Simulation summary

- Ge3C (space group R3m), -2.25% uniaxial strain parallel to [11-20]: SCAN density of states within about 0.2 eV of the Fermi energy 0.133 states/eV per atom
- NaNCO (space group R3m): PBEsol lowest optical phonon frequency at Γ (imaginary shown as negative) 115.9 1/cm, ⟨ε∞⟩ 2.202, directionally averaged long-wavelength refractive index 1.484, Δn (ne − no) 0.263; vs experimental value: refractive index 1.627 (F5_1 type, at 589 nm, along c)
- BaCa3Zn4Ge4 (space group C2/m): PBEsol volume per atom 22.5 Å3/atom
- Li (space group Im-3m): HSE12s density of states within about 0.4 eV of the Fermi energy 0.427 states/eV per atom
- ZrPtSe2Te2 (space group P3m1), +0.75% uniaxial strain along [11-20]: rVV10 lowest optical phonon frequency at Γ (imaginary shown as negative) 27.31 1/cm
- La2YFe3Si6 (space group C2/m), +2.25% shear, axes [100] and [010]: PBEsol lowest optical phonon frequency at Γ (imaginary shown as negative) 104.5 1/cm
- VPtAl2 (space group P4/mmm): PET-MAD-S 1.6 (machine-learned potential) enthalpy of formation -0.67 eV/atom
- YMnSi (space group P4/nmm): vdW-DF-cx magnetic moment 0.62 μB per atom
- In2Al2As3Bi (space group Pmm2): r2SCAN+SOC (remark: doubtful: the gap is so narrow that the bands may be crossed or inverted) theoretical Eg 0.04 eV
- 2H-WS2, +1% uniaxial strain parallel to [11-20]: r2SCAN+rVV10 theoretical direct band gap 1.845 eV; vs experimental value: unstrained WS2 (P63/mmc): smallest direct gap 1.97 eV (spectroscopic ellipsometry)
- Ga3BP4 (space group R3m), +2% uniaxial strain parallel to [0001]: evGW@r2SCAN theoretical direct band gap 1.852 eV
- V2In (space group I4/mmm): PBEsol (remark: without LO-TO splitting) highest phonon wavenumber at q = 0 (without LO–TO splitting) 298 1/cm
- Pt3CuAl2 (space group P3m1): WC (remark: doubtful: it includes the strain energy of another functional's geometry) enthalpy of formation -0.31 eV/atom
- Hf3SSe4Te (space group P3m1), -0.5% uniaxial strain parallel to [11-20]: LDA+SOC density of states within about 0.2 eV of the Fermi energy 0.188 states/eV per atom
- antiperovskite Co4N: r2SCAN+rVV10 magnetic moment 1.35 μB per atom
- Ti2Hf3CN4 (space group P-6m2): r²SCAN enthalpy of formation -1.26 eV/atom
- Tl2SeBr6 (space group I4/m): HSE06 volume per atom 33.1 Å3/atom
- VHfCN (space group I-4m2): r²SCAN ρ_calc 9.981 g cm⁻³, mean NN distance 2.137 Å, unit-cell edge length a 4.390 Å, c lattice constant 8.819 Å, ⟨d⟩ from the V site to its 6 NNs 2.202 Å
- AgRhCo4Al6 (space group I4/mmm): r²SCAN volume per atom 12.4 Å3/atom
- AlP (space group P42/mnm), ε = +3% along [001], all other strain components zero: HSE06 theoretical direct band gap 2.244 eV; vs experimental value: unstrained AlP (F-43m): smallest direct gap 3.62 eV (experimental value from Madelung's handbook)
- Li2ScO6Cl (space group R-3): HSE06 theoretical Eg 3.63 eV
- ZnO (space group R3m): PBEsol volume per atom 11.9 Å3/atom; vs experimental value: ZnO (P63mc): volume 11.90 Å³/atom (298 K, diffraction)
- anti-Ruddlesden-Popper Ca4Sb2O (space group I4/mmm): PBEsol (remark: without LO-TO splitting) highest phonon wavenumber at q = 0 (without LO–TO splitting) 346 1/cm
- In3Ga2AsSb4 (space group R3m): SG4 density of states within about 0.2 eV of the Fermi energy 0.041 states/eV per atom
- Y2Ru2Zn (space group Immm): HSE06 (remark: without LO-TO splitting) highest phonon wavenumber at q = 0 (without LO–TO splitting) 209 1/cm
- GaAl3SbAs3 (space group R3m), -3.6% uniaxial strain parallel to [1-100]: LDA (remark: doubtful: the gap is so narrow that the bands may be crossed or inverted) theoretical direct band gap 0.533 eV
- Ti3Cu2 (space group I4/mmm), under 8 GPa: HSE03 volume per atom 14.1 Å3/atom
- α-Bi2SeO5, ε_biax = +1.5% in the (001) plane: r2SCAN+D3(BJ) theoretical direct band gap 3.508 eV
- cubic perovskite KTaO3, -2% uniaxial strain parallel to [111]: r²SCAN theoretical Eg 2.57 eV; vs experimental value: unstrained KTaO3 (Pm-3m): band gap 3.5 eV (powder, diffuse reflectance)
- Ti (space group P6/mmm), +1.5% uniaxial strain parallel to [0001]: HSEsol volume per atom 16.6 Å3/atom; vs experimental value: unstrained Ti (P63/mmc): volume 17.66 Å³/atom (diffraction)
- Na2BiH (space group I4mm): r²SCAN ρ_calc 3.914 g cm⁻³, mean NN distance 2.298 Å, unit-cell edge length a 5.556 Å, c lattice constant 7.036 Å, average distance from the Bi site to its first coordination shell 1.817 Å
- Rb2MgSiSe4 (space group I-42m): HSE06 (remark: without LO-TO splitting) highest phonon wavenumber at q = 0 (without LO–TO splitting) 427 1/cm